Calculated properties

r2SCAN+rVV10 predicts that monoclinic SnMoSSe₃ (No. 6) has a bulk modulus of 37 GPa. MACE-MPA-0 (machine-learned potential) gives orthorhombic Nb₂CoAl₃ intermetallic (No. 65) a bulk modulus of 163 GPa. rev-vdW-DF2 predicts that HfZrSnSe6 (P312) has a bulk modulus of 31 GPa. SevenNet-0 (machine-learned potential) predicts that tetragonal Zn₂SiS₄ (No. 122) has a bulk modulus of 40 GPa. PBEsol gives hexagonal calcium silver antimonide (CaAgSb) (No. 187) a bulk modulus of 50 GPa. GFN1-xTB (tight binding) gives MoS2 (R-3m) (on the lattice of NbS2) a bulk modulus of 82 GPa. Measurements on unstrained MoS2 (P63/mmc) find a bulk modulus of 53.4 GPa (powder, energy-dispersive synchrotron XRD in a diamond anvil cell). PET-OMat-S (machine-learned potential) gives orthorhombic Cd₂Hg₂SeTe₃ (No. 46) a bulk modulus of 35 GPa. PBEsol gives orthorhombic magnesium cadmium telluride (MgCd₂Te₃) (No. 44) a bulk modulus of 40 GPa. PBEsol predicts that Pt2Pb3 (P-3m1) (on the lattice of Pt2In3) has a bulk modulus of 201 GPa. PET-OMat-S (machine-learned potential) predicts that rhombohedral hafnium platinum nickel silicide (Hf₂PtNiSi₂) (No. 160) has a bulk modulus of 157 GPa. MACE-MPA-0 (machine-learned potential) gives monoclinic strontium hafnium tin oxide (Sr₂HfSnO₆) (No. 12) a bulk modulus of 150 GPa. PBEsol predicts that orthorhombic Hf₂Zr₄RuSn₂ intermetallic (No. 38) has a bulk modulus of 121 GPa.